Simulation summary

Ta2WSi6 [C222], Sn substituting for Si (next to 9 Si, 2 Ta and 3 W), 16.7% Sn by DFT-PBE => density of states N(E) averaged over approximately E_F ± 0.4 eV 0.270 states/eV per atom
trigonal CGe4Sn [P3m1, No. 156], indium-for-tin substitution (InSn), 1 out of 4 by DFT (LDA) => density of states N(E) averaged over approximately E_F ± 0.4 eV 0.161 states/eV per atom
trigonal C5Si4Ta [P3m1, No. 156], neutral oxygen in an interstitial position (O_i), 40-atom supercell by DFT-PBEsol => maximum host-atom displacement 0.234 Å
Sb4PO4Cl [C2/m] by MACE-MPA-0 (machine-learned potential) => E_form -1.0 eV atom⁻¹
Ge [Cmcm], (001) surface, 19.8 Å film, hydrogen-capped by DFT-PBEsol => conduction band minimum below the vacuum level 4.0 eV
monoclinic ordered W0.5Mo0.5Si2 [C2/m, No. 12] by DFT-PBEsol => density of states N(E) averaged over approximately E_F ± 0.4 eV 0.123 states/eV per atom
rhombohedral SrCu4As2 (strontium copper arsenide) [R-3m, No. 166] by DFT-PBE => mean atomic volume 17 Å³/atom [measured: volume = 17.08 Å³/atom (diffraction)]
BiInSe3 (bismuth indium selenide), neutral selenium vacancy (VSe) (next to 1 Bi and 2 In) in a sheet, 20-atom supercell by DFT-PBE (remark: doubtful) => work function φ 4.8 eV
δ-AuSn [P63/mmc, No. 194], neutral tin vacancy (VSn), 32-atom supercell by optB88-vdW => density of states N(E) averaged over approximately E_F ± 0.4 eV 0.386 states/eV per atom
orthorhombic CNNb2(010) surface [Pmmn, No. 59], 8.8 Å thick layer by DFT-PBEsol => surface energy 1.6 J/m^2
Fe2Co3Ni3 [Pmmm], Pt substituting for Co (next to 2 Co, 4 Fe and 6 Ni), 16.7% Pt by DFT-PBEsol => a-axis lattice constant 3.531 Å, b 3.545 Å, c 6.994 Å, ⟨d_NN⟩ (dopant site, 12-fold coordination) 2.532 Å, relative change in volume per atom 3.278 %
Hf2SnSiO8 [I-4m2], neutral Sn-on-Hf antisite (4-fold site), 48-atom cell, from the pure elements by RPBE (remark: doubtful: it includes the strain energy of another functional's geometry) => defect formation enthalpy ΔH_f 6.2 eV
TiWO5 [Pmn21], (100) surface, 7.6 Å film by DFT-r2SCAN => valence band maximum below the vacuum level 7.3 eV
PbGeS2, sheet by SevenNet-l3i5 (machine-learned potential) => highest zone-center phonon frequency of the computed cell 317.7 cm⁻¹
SnGeSi6 [R3m] by DFT-r2SCAN => a-axis lattice constant 7.931 Å, c 9.691 Å
trigonal MoS2Se2Ti [P3m1, No. 156], antimony-for-selenium substitution (SbSe) (next to 3 Ti), 1 out of 8 by GFN1-xTB (tight binding) (remark: doubtful: it relaxed to a cell whose proportions differ from the given one's by over 8%) => density of states N(E) averaged over approximately E_F ± 0.4 eV 0.551 states/eV per atom